Computed values

## CsScSnS4 [P-1]
HSEsol results
computed band-gap energy: 2.31 eV

## Al₂₈Cd₃CrSb₃₂ [P4̄3m]
r²SCAN+rVV10 results
G: 22 GPa
modulus of elasticity: 57 GPa

## Si13F42 [Pm]
HSE06 results
computed direct band gap: 3.13 eV
theoretical density: 1.76 g cm⁻³
energy relative to competing phases: 51 meV atom⁻¹

## GeInS [R3̄m]
r²SCAN+rVV10 results
bulk modulus: 39 GPa

## FeTe2 [Pa-3]
r²SCAN results
E_f: -0.04 eV per atom
lab value: FeTe2 (ε, Pnnm): formation enthalpy -17.3 kcal/mol (298 K)

## LaP₃Sn₃ [C2/m]
HSE06 results
V/N: 26.9 Å3/atom

## Tl2PdAs2Se5 [C2/c], (100) surface
r²SCAN+rVV10 results
ionization potential: 4.62 eV

## Zn4Sn3O10 [C2/m]
DD-RSH-CAM with spin-orbit coupling results
computed excess of the smallest direct bandgap over the fundamental bandgap at the DD-RSH-CAM level: 0.00 eV

## InSn4Sb7 [P-3m1]
r²SCAN+rVV10 results
hyperbolic window width ΔE: 0.00 eV
CIE 1976 a,b chroma: 1
CIE L*: 94
a*: 0.00
colour coordinate b*: -1
minimum plasma energy over polarizations: 6.38 eV

## bismuth telluride bromide [P3m1]
r²SCAN+rVV10 results
E_f: -0.55 eV per atom
lab value: formation enthalpy -127.2 kJ/mol (298 K, from decomposition vapour pressure data)

## calcium metatantalate [Pbcn]
r²SCAN results
theoretical density: 7.28 g cm⁻³
crystal binding energy relative to isolated atoms: 7.16 eV per atom

## InGa3N4 [P63mc]
HSE06 results
computed direct band gap: 2.33 eV
computed band-gap energy (incl. SOC): 2.32 eV
lab value: In0.25Ga0.75N (alloy, wurtzite, P63mc): band gap 2.71 eV (film, spectroscopic ellipsometry)

## Lu2Si2O7 [P21/c]
HSE06 results
computed band-gap energy: 6.69 eV
lab value: Lu2Si2O7 (C2/m): optical gap 7.15 eV (10 K, exciton peak in synchrotron VUV luminescence excitation)

## SbTe₂Y₃ [Immm], (105) slab
r²SCAN+rVV10 results
surface energy σ: 0.72 J/m^2

## HgSe₄SiZn [I4̄]
r²SCAN+rVV10 results
computed direct band gap: 1.82 eV

## KNbS₂ [P2₁/m]
r²SCAN results
theoretical density: 3.94 g cm⁻³
energy relative to competing phases: 56 meV atom⁻¹
crystal binding energy relative to isolated atoms: 4.64 eV per atom
electronic density of states at the Fermi level N(E_F): 0.19 per eV per atom